DFT results

formula  space group  case  expt.  functional  remark  result
SrAlSiH  P3m1, no. 156  -  optical gap = 0.63 eV (at an unstated temperature, by optical absorption)  SCAN  -  calculated bandgap energy 0.86 eV
GaP  R-3m, no. 166  -  GaP (F-43m): density = 4.14 g/cm³  GGA-PBEsol  -  lattice constant a 3.830 Å; c-axis lattice parameter 19.07 Å; calculated density 4.141 g/cm³; ⟨dNN⟩ 2.287 Å; smallest first-neighbour distance of phosphorus 2.205 Å; largest P–ligand distance in the first coordination shell 2.369 Å
ordered Sc0.8In0.2N  C2/m, no. 12  ε_[010] = -0.5%, uniaxial  -  GGA-PBEsol  -  largest In–ligand distance in the first coordination shell 2.317 Å; mean transverse normal strain 0.104 %
ordered Hf0.25Ti0.75Si  Pm, no. 6  under biaxial strain of -1.5% in the (001) plane  -  PET-MAD-S 1.6 (machine-learned potential)  -  cell volume per atom 15.1 Å^3/atom
CuPt-ordered Ga0.5Al0.5As  -  -  -  GGA-PBE  doubtful: it includes the strain energy of another functional's geometry  formation enthalpy -0.41 eV atom⁻¹
CSi3  R3m, no. 160  under biaxial strain of +2.4% in the (0001) plane  -  MEAM (force field)  -  cell volume per atom 15.8 Å^3/atom
MnPtAgGe  F-43m, no. 216  -  -  GGA-PBEsol  -  lattice constant a 6.258 Å; calculated density 11.67 g/cm³; ⟨dNN⟩ 2.710 Å
NiO  R-3m, no. 166  ε_[11-20] = +1%, uniaxial  unstrained NiO (rhombohedral, R-3m): ordered moment = 2 μB (for Ni, neutron diffraction)  GGA-PBEsol  -  largest single-site spin moment (m_max) 1.266 μ_B; elastic strain energy 0.455 meV atom⁻¹; uniaxial tensile stress (negative in compression) 1.760 GPa
CoCrGe2  P21  -2% uniaxial strain along [001]  -  PET-OMat-S (machine-learned potential)  -  cell volume per atom 13.1 Å^3/atom
BaMo2As2  I4/mmm, no. 139  lattice parameters set to BaCr2As2 values  -  r²SCAN  -  mean density of states in a window of roughly ±0.2 eV centred on EF 0.558 states/eV per atom
Zr3Mo2WN6  P3m1, no. 156  -  -  SevenNet-l3i5 (machine-learned potential)  -  minimum optical phonon frequency ω_min at the Γ point (imaginary modes negative) 55.72 cm^-1
Zn3CTe  Pmmm, no. 47  -  -  GGA-PBE  -  mean density of states in a window of roughly ±0.2 eV centred on EF 0.208 states/eV per atom